First-principles data

HSE06@PBE run on tetragonal germanium oxide, neutral vacancy on the O sublattice (V_O), 24-atom simulation cell finished: calculated largest E_g near the Fermi energy = 1.881 eV, calculated occupied-unoccupied gap = 1.881 eV [experiment: undoped GeO2 (rutile, P42/mnm): band gap 4.68 eV (10 K, optical absorption)]
DFT (LDA) run on BN, Si substituting for B in a sheet, 6.25% Si (remark: doubtful) finished: calculated largest E_g near the Fermi energy = 1.641 eV
PBE+D4 run on calcium difluoride (space group I4/mmm), neutral vacancy on the F sublattice (V_F), (001)-oriented, in-plane biaxial strain of +1%, supercell size 24 atoms finished: calculated largest E_g near the Fermi energy = 5.188 eV, calculated occupied-unoccupied gap = 0.512 eV [experiment: undoped CaF2 (Fm-3m): band gap 11.92 eV]
DFT-r2SCAN run on germanium monoarsenide, Ge-site Al (Al_Ge) (site 3 of 3) in a sheet, 16.7% Al-doped finished: calculated largest E_g near the Fermi energy = 1.538 eV, calculated occupied-unoccupied gap = 0.000 eV
DFT-PBE run on dilithium selenide (space group Immm), ε_biaxial = +0.5%, strain plane (110) finished: calculated largest E_g near the Fermi energy = 2.977 eV, calculated occupied-unoccupied gap = 2.977 eV
DFT-HSE06 run on GeSi7 (space group P-43m), Ge-site As (As_Ge), 1 of 4 replaced finished: calculated largest E_g near the Fermi energy = 0.775 eV, calculated occupied-unoccupied gap = 0.000 eV
DFT-PBE run on Ge2O6Sn (space group C2), neutral vacancy on the O sublattice (V_O) (site 3 of 3), 36-atom simulation cell finished: calculated largest E_g near the Fermi energy = 2.602 eV, calculated occupied-unoccupied gap = 2.602 eV
r2SCANh run on Al2As2InP (space group P3m1), neutral P-on-As antisite defect (P_As) (next to 3 Al and 1 In), 54-atom simulation cell finished: calculated largest E_g near the Fermi energy = 2.383 eV, calculated occupied-unoccupied gap = 2.383 eV
PBE0@PBE run on Ge3N8Si3 (space group R-3m) finished: calculated largest E_g near the Fermi energy = 3.513 eV, calculated occupied-unoccupied gap = 3.513 eV
DFT-PBEsol run on GaInN2 (space group P3m1) finished: calculated largest E_g near the Fermi energy = 0.213 eV, calculated occupied-unoccupied gap = 0.213 eV [experiment: In0.5Ga0.5N (alloy, wurtzite, P63mc): band gap 1.75 eV (film, 295 K, optical absorption)]
DFT-PBE run on Zr3Si5C8 (space group P-4) finished: calculated largest E_g near the Fermi energy = 0.352 eV, calculated occupied-unoccupied gap = 0.352 eV
LDA+U run on Zn2TiO4 (space group P4322), Sb substituting for Zn (6-fold site), 1 in 8 finished: calculated largest E_g near the Fermi energy = 1.090 eV, calculated occupied-unoccupied gap = 0.000 eV [experiment: undoped Zn2TiO4 (cubic inverse spinel, Fd-3m): optical gap 3.56 eV (direct Tauc plot, phase assigned within multiphase powder, diffuse reflectance Tauc plot)]
DFT-r2SCAN run on C2HfSi (space group P3m1), Si-site Al (Al_Si) (site 1 of 2), 1 of 18 replaced finished: calculated largest E_g near the Fermi energy = 1.424 eV, calculated occupied-unoccupied gap = 0.000 eV
HSE06@PBE run on GST-124 (space group R3m), neutral interstitial O (O_i), 28-atom simulation cell finished: calculated largest E_g near the Fermi energy = 0.290 eV, calculated occupied-unoccupied gap = 0.290 eV
DFT (LDA) run on cadmium gallium oxide spinel finished: calculated largest E_g near the Fermi energy = 1.617 eV, calculated occupied-unoccupied gap = 1.617 eV [experiment: band gap 3.5 eV (powder, diffuse reflectance)]
MS2 run on GeSi5 (space group C2/m), As substituting for Si (site 4 of 5), 5% As finished: calculated largest E_g near the Fermi energy = 0.490 eV, calculated occupied-unoccupied gap = 0.000 eV